Simulation summary

PET-OMAD-S (machine-learned potential) run on ordered Rb0.75Na0.25Br (space group Pm-3m) (remark: doubtful: the cell and its end members may not have kept one structure) finished: energy of mixing from NaBr and RbBr in the Fm-3m structure = 45.39 meV/atom
PBEsol run on MoAs (space group I41md) finished: elastic Debye temperature = 421.6 K
PET-OMAD-S (machine-learned potential) run on Rb6TeSe2 (space group Immm) finished: bulk modulus = 14 GPa
vdW-DF-cx run on LiNbO2 (space group P63/mmc) finished: hole mass (harmonic mean over directions) = 0.673 m_e
PBEsol run on TiTaW2 (space group Cmm2) finished: lattice constant a = 3.173 Å, lattice constant b = 4.538 Å, lattice constant c = 9.008 Å, density = 15.27 g/cm³, mean distance to the nearest neighbour = 2.715 Å
r2SCAN run on TiNb2Al (space group P4/mmm) (remark: without LO-TO splitting) finished: highest zone-center phonon = 304 cm-1
PET-OMat-S (machine-learned potential) run on TiTaNb2N4 (space group P4mm) finished: lowest optical phonon at the zone centre (negative if imaginary) = 80.85 cm⁻¹
PBEsol run on MgPbS2 (space group P4/mmm) (remark: doubtful: the cell and its end members may not have kept one structure) finished: energy of mixing from PbS and MgS in the Fm-3m structure = 165.1 meV/atom
PBE+D3(BJ) run on rock-salt CaS (space group Fm-3m) finished: volume = 22 Å³/atom [measured: volume 23.03 Å³/atom (diffraction)]
PBE run on Sn (space group Cmce) finished: calculated band gap = 0.0 eV [measured: Sn (α, Fd-3m): band gap 0.0 eV (0 K)]
PBE0 run on HfSiC2 (space group P3m1) finished: calculated smallest direct gap = 2.789 eV
PBEsol run on TiNb2C (space group P63/mmc) finished: density of states within about 0.2 eV of the Fermi level = 1.133 states/eV per atom
PBEsol run on NaCl-type BaSe, at a pressure of 4 GPa finished: bulk modulus = 58 GPa [measured: BaSe (Fm-3m) at ambient pressure: bulk modulus 39.6 GPa (298 K, isothermal)]
WC run on GaAl2P3 (space group I-4m2), uniaxial strain ε = +1.6% along [001] finished: electron effective mass = 0.34 m_e
LDA run on fluorite-type SrCl2 (space group Fm-3m) finished: Poisson's ratio (Hill average) = 0.333, longitudinal speed of sound in a polycrystal = 4.463 km/s, transverse speed of sound in a polycrystal = 2.232 km/s, elastic Debye temperature = 250.5 K [measured: Poisson's ratio 0.328 (fluorite, 300 K, Hill average from single-crystal constants, resonance), longitudinal speed of sound 4.284 km/s (fluorite, 298 K, isotropic Hill average from single-crystal constants, Brillouin scattering elastic constants), transverse speed of sound 2.178 km/s (fluorite, 300 K, Hill average from single-crystal constants, resonance), Debye temperature 235.7 K (fluorite, 300 K, from elastic constants, from Hill average velocities, pulse ultrasonic elastic constants)]
HSE06@PBE run on CaMg2As2 (space group P-3m1), keeping the CaMg2Sb2 lattice finished: calculated band gap = 1.4 eV
PBEsol run on rock-salt ZrC (space group Fm-3m) finished: bulk modulus = 237 GPa [measured: bulk modulus 206 GPa (298 K)]
PW91 run on BeZnS2 (space group P-4m2), uniaxial strain ε = +0.5% along [100] finished: electron effective mass = 0.42 m_e
r2SCAN run on Cu2Sb (space group P4/nmm) finished: density of states within about 0.2 eV of the Fermi level = 0.270 states/eV per atom
optB88-vdW run on ordered Ta0.5Nb0.5Si2 (space group P4/mmm) (remark: doubtful: it includes the strain energy of another functional's geometry) finished: formation energy = -0.3 eV/atom
PET-MAD-S 1.6 (machine-learned potential) run on Ruddlesden-Popper Sr2TiO4 (space group I4/mmm) finished: mean lattice thermal conductivity at 300 K = 5.904 W/(m K), lattice thermal conductivity across the c axis at 300 K = 6.745 W/(m K), lattice thermal conductivity along the c axis at 300 K = 4.223 W/(m K), mean lattice thermal conductivity at 300 K with a single isotope of each element = 5.923 W/(m K) [measured: Sr2TiO4 (I4/mmm): thermal conductivity 2.9 W/(m K) (film, 200 nm, along c, 295 K, time-domain thermoreflectance)]
PET-OMAD-S (machine-learned potential) run on CdHgS2 (space group R3m) finished: volume = 25 Å³/atom
PBEsol run on Ti2TaRu3 (space group P4/mmm) (remark: without LO-TO splitting) finished: highest zone-center phonon = 311 cm-1
PBE+D3 run on In2GaP2As (space group I-4m2) finished: volume = 25 Å³/atom
mBJ run on KLiTe (space group P4/nmm), uniaxial strain ε = +1% along [001] finished: calculated smallest direct gap = 3.975 eV
HSE06 run on matlockite-type PbFI finished: calculated smallest direct gap = 2.765 eV
LAK run on SnWO4 (space group I41md) finished: density of states within about 0.4 eV of the Fermi level = 0.442 states/eV per atom
Vashishta (force field) run on ZB InP, -1.5% biaxial strain in (001), no Poisson relaxation finished: energy relative to the unstrained cell = 5.925 meV/atom, mean in-plane stress, positive in tension = -2.604 GPa
PBEsol run on VWSi4 (space group P4/mmm) finished: formation energy = -0.5 eV/atom
r2SCAN run on ZrVC (space group R3m), keeping the ZrTiC lattice finished: density of states within about 0.2 eV of the Fermi level = 0.867 states/eV per atom, mean Fermi velocity = 2.872 10⁵ m/s
PBEsol run on PdMg (space group P4/mmm) finished: volume = 16 Å³/atom [measured: PdMg (Pm-3m): volume 15.19 Å³/atom (diffraction)]
PBEsol run on K4IF3 (space group Pm-3m) finished: volume = 28 Å³/atom